DFT results

Crystal	Symmetry	System	Method	Remark	Result	expt.
Zn3STe2	C222	Cd substituting for Zn (next to 4 Te), 1 in 12	DFT-r2SCAN	-	unit-cell parameter a 4.225 angstrom; b 7.082 angstrom; c-axis lattice parameter 9.427 angstrom; ⟨d_NN⟩ (dopant site, 4-fold coordination) 2.779 angstrom; relative change in volume per atom 1.830 %	-
GaNiPd	P4/nmm	zinc substitutional on gallium (Zn_{Ga}), 1 in 8	BEEF-vdW	-	DOS near E_F (about ±0.4 eV) 0.712 states/eV per atom	-
CrLi2NaO4	I-42m	calcium substitutional on sodium (Ca_{Na}), 1 in 4	DFT-r2SCAN	-	unit-cell parameter a 5.069 angstrom; c-axis lattice parameter 6.839 angstrom; ⟨d_NN⟩ (dopant site, 4-fold coordination) 2.326 angstrom; relative change in volume per atom -1.965 %	-
MnAuSe4	P2/m	Cd substituting for Mn, 25% Cd	DFT (LDA)	-	DOS near E_F (about ±0.4 eV) 0.431 states/eV per atom; spin polarization near E_F -29.69 %; total magnetization of the cell 6.52 μ_B; highest spin magnetic moment among all atomic sites 2.307 μ_B	-
MnPt3Cu	Cmcm	-	DFT-r2SCAN	not the ground state	E_form -0.39 eV per atom	-
SnNi2Sb	P-6m2	neutral nickel vacancy (V_{Ni}), 32-atom cell	DFT-r2SCAN	-	DOS near E_F (about ±0.4 eV) 0.473 states/eV per atom	-
AlNiPdRh	F-43m	zinc substitutional on nickel (Zn_{Ni}), 1 in 8	DFT-r2SCAN	-	DOS near E_F (about ±0.4 eV) 0.615 states/eV per atom; spin polarization near E_F -60.81 %; highest spin magnetic moment among all atomic sites 0.905 μ_B	-
silicon ditelluride	-	neutral silicon vacancy (V_{Si}) in a sheet, 24-atom cell	HSE12	-	ionization potential 5.63 eV	-
SnGe5Te6	Cm	neutral Sn-on-Te antisite (site 5 of 6), 36-atom cell, from the pure elements	r2SCAN-L	doubtful: it includes the strain energy of another functional's geometry	E_f 1.37 eV	-
magnesium monoxide	-	niobium substitutional on magnesium (Nb_{Mg}), 12.5% Nb	r2SCAN+SOC	-	total magnetization of the cell 2.998 μ_B; highest spin magnetic moment among all atomic sites 2.099 μ_B; largest absolute orbital contribution to an atom's magnetic moment 0.032 μ_B	-
LaFeAl4	Pmma	Pb substituting for Al (next to 6 Al, 2 Fe and 4 La), 1 in 16	DFT-HSE06	-	substitution energy E_sub 0.37 eV	-
molybdenum monoboride	I41/amd	-	DFT-PBEsol	-	atomic volume 10.2 Å^3/atom	volume 10.23 Å³/atom (diffraction)
(001) MoTiSi surface	Pnma	8.0 Å film	DFT-HSE06	-	calculated electronic band gap 0.00 eV	-
Ba2As	Fm-3m	neutral Ba-on-As antisite, 24-atom cell	DFT (LDA)	-	DOS near E_F (about ±0.4 eV) 0.879 states/eV per atom	-
Zn6TiMg	P4/mmm	calcium substitutional on magnesium (Ca_{Mg}), 1 in 4	DFT-r2SCAN	-	substitution energy E_sub 0.30 eV	-
Sn2AgAuCo	P3m1	-	SevenNet-0 (machine-learned potential)	doubtful: it relaxed to a cell whose proportions differ from the given one's by over 8%	lowest zone-centre optic mode frequency (negative when imaginary) 48.83 cm^-1	-
AgCo4Hf	F-43m	-	AM05	-	DOS near E_F (about ±0.4 eV) 1.253 states/eV per atom; spin polarization near E_F -62.18 %; highest spin magnetic moment among all atomic sites 1.304 μ_B	-
(110) FeHf4Si surface	P4/mcc	9.0 Å film	DFT-PBEsol	-	surface energy per unit area 2.06 J/m²	-
Tl3BS3	P21/m	cobalt substitutional on boron (Co_{B}), 1 in 4	DFT (LDA)	doubtful: it includes the strain energy of another functional's geometry	substitution energy E_sub 1.79 eV	-
(100) BiAgBaS3 surface	P21/m	8.2 Å film	DFT-HSE06	-	calculated direct gap E_g,dir 0.888 eV	-
HfZrMoZn	P4mm	neutral Zr-on-Zn antisite, 32-atom cell, from the pure elements	vdW-DF-cx	doubtful: it includes the strain energy of another functional's geometry	E_f 1.18 eV	-
Cd5S2Te3	Imm2	(100) surface, 8.8 Å film	DFT-r2SCAN	-	calculated direct gap E_g,dir 1.946 eV	-
(100) ScLa2Ge2 surface	P4/mbm	11.2 Å film	BEEF-vdW	doubtful: it includes the strain energy of another functional's geometry	surface energy per unit area 1.24 J/m²	-
BaCrS2	P4/nmm	(100) surface, 4.5 Å film	PBEsol+DMFT	-	largest long-lived d-shell local moment in the paramagnetic state 3.841 μ_B; largest instantaneous d-shell moment m_inst 3.988 μ_B	-